DFT results

Task: estimate the r2SCAN+rVV10 result for ZrZn3S5 (Pmma, #51).
Answer: net magnetic moment 0.00 μB/atom

Q: What does r2SCAN+rVV10 give for Bi3Sn2Ag (P21/m, #11)?
A: The net magnetic moment is 0.00 μB/atom.

Q: What does DFT-HSE06 give for NaBaTaReO6 (P42/mmc)?
A: The net magnetic moment is 0.00 μB/atom.

Q: What does r2SCAN+rVV10 give for Ni4CuSe5 (R3m, #160) (remark: the magnetic order is undecided)?
A: The net magnetic moment is 0.00 μB/atom.

Q: What does r2SCAN+rVV10 give for AlMgCuTe3 (P3m1, #156)?
A: The net magnetic moment is 0.00 μB/atom.

Q: What does r2SCAN+rVV10 give for MoPtAg2Te6 (P-31m, #162)?
A: The net magnetic moment is 0.00 μB/atom.

Task: estimate the DFT-r2SCAN result for SnFeMn2 (P4/mmm, #123).
Answer: net magnetic moment 0.00 μB/atom
Experiment gives SnFeMn2 (alloy, P63/mmc) a saturation moment per atom of 1.045 μB (5 K, neutron powder diffraction).

Q: What does r2SCAN+U+rVV10 give for Ni3BiO6 (Pc, #7) (remark: the magnetic order is undecided)?
A: The net magnetic moment is 0.10 μB/atom.

Q: What does DFT-r2SCAN give for W5SrGe3 (P21/m, #11)?
A: The net magnetic moment is 0.00 μB/atom.

Task: estimate the r2SCAN+U result for MnBaF6 (R-3m, #166) (remark: the magnetic order is undecided).
Answer: net magnetic moment 0.38 μB/atom

Task: estimate the r2SCAN+rVV10 result for ReGaI6 (R3m, #160).
Answer: net magnetic moment 0.00 μB/atom

Task: estimate the r2SCAN+rVV10 result for KGaSn7 (P-43m).
Answer: net magnetic moment 0.00 μB/atom

Q: What does DFT-r2SCAN give for Hf2Mn2CoGa (C2/m)?
A: The net magnetic moment is 0.00 μB/atom.

Q: What does DFT-r2SCAN give for Ni2NbHf (R-3m, #166)?
A: The net magnetic moment is 0.00 μB/atom.

Q: What does r2SCAN+rVV10 give for InSc3Se4 (Pm, #6)?
A: The net magnetic moment is 0.00 μB/atom.

Q: What does r2SCAN+U give for Cu4La4O9 (Pmm2, #25)?
A: The net magnetic moment is 0.00 μB/atom.

Q: What does DFT-r2SCAN give for Pd2Fe (I4/mmm, #139)?
A: The net magnetic moment is 1.30 μB/atom.

Task: estimate the r2SCAN+U result for TiFeCu4O6 (C2/m, #12).
Answer: net magnetic moment 0.00 μB/atom

Task: estimate the DFT-r2SCAN result for SrCo2NbN3 (P4/nmm) (remark: the magnetic order is undecided).
Answer: net magnetic moment 0.29 μB/atom

Q: What does DFT-r2SCAN give for Ga2Mg2O5 (P-1, #2)?
A: The net magnetic moment is 0.00 μB/atom.

Task: estimate the DFT-r2SCAN result for Be3MgO4 (Cc, #9).
Answer: net magnetic moment 0.00 μB/atom

Task: estimate the r2SCAN+U result for Hf2CoO5 (Cmc21, #36) (remark: the magnetic order is undecided).
Answer: net magnetic moment 0.07 μB/atom

Q: What does DFT-HSE06 give for MgCs6Ge8 (Fmm2, #42)?
A: The net magnetic moment is 0.00 μB/atom.

Task: estimate the r2SCAN+U+rVV10 result for FeO2 (C2/m, #12).
Answer: net magnetic moment 0.00 μB/atom

Q: What does r2SCAN+rVV10 give for NbInTe3 (P-1, #2) (remark: the magnetic order is undecided)?
A: The net magnetic moment is 0.00 μB/atom.

Q: What does DFT-r2SCAN give for ZrGe2N4 (P-3m1)?
A: The net magnetic moment is 0.00 μB/atom.

Task: estimate the DFT-r2SCAN result for SnLa2SrTe2 (P-3m1, #164).
Answer: net magnetic moment 0.00 μB/atom

Q: What does DFT-r2SCAN give for In2Co (Fddd, #70) (remark: the magnetic order is undecided)?
A: The net magnetic moment is 0.00 μB/atom.

Q: What does r2SCAN+U+rVV10 give for Fe2Bi2O5 (P-3, #147)?
A: The net magnetic moment is 0.00 μB/atom.

Task: estimate the DFT-PBEsol result for CoFeLu2C2 (Pmmm, #47).
Answer: net magnetic moment 0.00 μB/atom

Q: What does DFT-r2SCAN give for Ca2Pd2O5 (P42/m)?
A: The net magnetic moment is 0.22 μB/atom.

Task: estimate the DFT-HSE06 result for Hf2ON2 (Cmc21, #36).
Answer: net magnetic moment 0.00 μB/atom